Benchmark for SbO2IF8 (P21/c)

Volume: calculated: DFT (LDA) 11.91 Å³/atom; rVV10 14 Å³/atom; r²SCAN+D3(BJ)-ATM 13.77 Å³/atom; PET-MAD-S 1.6+D3(BJ) (machine-learned potential) 13.36 Å³/atom; HSE06+D3(BJ) 14.28 Å³/atom | lab: 14.60 Å³/atom (diffraction)